First-principles data

| formula | space group | case | theory | remark | result | experimental value |
|---|---|---|---|---|---|---|
| Ag1 F4 Ni1 | Cmmm | - | PBEsol | - | formation energy -1.4 eV per atom | - |
| Nb2 Ni5 Ta2 | Immm | in the Ta2Nb2Ir5 lattice | HSE12 | - | calculated energy band gap 0.0 eV | - |
| Co1 Pd2 Zn1 | P4mm | - | BLYP | - | calculated energy band gap 0.0 eV | - |
| ScVNO | P4/mmm | - | PET-OMat-S (machine-learned potential) | - | mean atomic volume 11 Å3/atom | - |
| Al1 Bi1 Hf1 Pt2 Zr1 | I-4 | -1% [001] uniaxial strain | r2SCAN | - | average transverse strain 0.321 % | - |
| O2 S1 | Aea2 | pressure: 1.5 GPa | PBEsol+D3(BJ) | - | conduction-band effective mass 2.38 m₀ | - |
| Ca6 N6 O1 W2 | R-3 | pressure: 6 GPa | HSE06 | - | strong optical absorption onset E_onset at 10 μm⁻¹ 2.473 eV; optical reflectivity at a wavelength of 589 nm 22.52 %; refractive index at 589 nm 2.806; k (589 nm) 0.000; refractive index at 193 nm 2.278; k (193 nm) 1.409 | - |
| TiIrSi | Pnma | - | rev-vdW-DF2 | - | DOS within ~0.4 eV of E_F 0.645 states/eV per atom | - |
| Mo1 Te2 | P-6m2 | - | PBEsol+SOC | - | calculated E_g (direct) 0.919 eV | Mo1 Te2 (P63/mmc): smallest direct gap 1.06 eV (roughly, as the A exciton's energy, at an unstated temperature, by spectroscopic ellipsometry, on exfoliated multilayer flakes) |
| W2Fe3Sb | P63/mmc | - | PBEsol | - | DOS within ~0.4 eV of E_F 1.170 states/eV per atom; degree of spin polarisation around E_F -37.57 %; maximum spin magnetic moment on a single atom 1.359 Bohr magnetons; magnetocrystalline anisotropy K per atom (K > 0 for an easy axis) -0.668 meV per atom; K_MCA (> 0 for an easy axis) -7.981 MJ/m³; μ_orb of the most magnetic element 0.078 Bohr magnetons | - |
| KSrHgSb | P-43m | - | PET-OMat-S+D3(BJ) (machine-learned potential) | - | bulk modulus B_0 25 GPa | - |
| Fr1 Na1 Rb1 Sb1 | P-3m1 | - | PBEsol | - | bulk modulus B_0 12 GPa | - |
| Ga1 Mg2 | Pnma | - | r2SCAN | - | formation energy -0.1 eV per atom | Ga1 Mg2 (P-62c): formation enthalpy -27.2 kJ/mol (derived from measured fusion and liquid mixing enthalpies, fusion and mixing calorimetry) |
| Ga2 In1 Ru8 Ti2 Zn3 | I4/mmm | - | r2SCAN | - | mean atomic volume 14 Å3/atom | - |
| LiCa4TaNb2O12 | I4/mmm | - | r2SCAN | - | mean atomic volume 12 Å3/atom | - |
| Ni2PtSi | Pmma | - | r2SCAN | doubtful: the cell's symmetry or starting geometry may have kept it from a lower structure | mean atomic volume 12 Å3/atom | - |
| In3 P6 Sc2 Y1 | P3m1 | - | LDA | - | mean atomic volume 20 Å3/atom | - |
| Ta2 Ti2 W3 | R-3m | - | HSE06 | - | DOS within ~0.2 eV of E_F 0.909 states/eV per atom | - |
| Hf1 N1 Nb1 | P4/nmm | - | PET-OMat-S (machine-learned potential) | - | mean atomic volume 14 Å3/atom | - |
| In3 Mg2 Sc1 | Cmmm | - | PBEsol | - | calculated energy band gap 0.0 eV | - |
| Ni1 Ti1 | P-3 | (0001) plane strained biaxially by +1% | r2SCAN | - | mean atomic volume 13 Å3/atom | unstrained Ni1 Ti1 (P-3): volume 13.66 Å³/atom (diffraction) |
| PbCl2-type CdF2 | - | in the CaF2 lattice | GLLB-SC | - | conduction-band effective mass 0.43 m₀ | unstrained CdF2 (Fm-3m): electron mass 0.4 m_e |
| ordered Ga0.125Al0.875P0.25As0.75 | Pm | - | HSE06 | - | calculated E_g (direct) 2.127 eV | - |
| Co2 Si2 Zr1 | I4/mmm | -3% uniaxial deformation along [100], cell otherwise fixed | mBEEF | - | DOS within ~0.2 eV of E_F 0.378 states/eV per atom; strain energy 13.96 meV per atom; σ (uniaxial, tension positive) -11.33 GPa | - |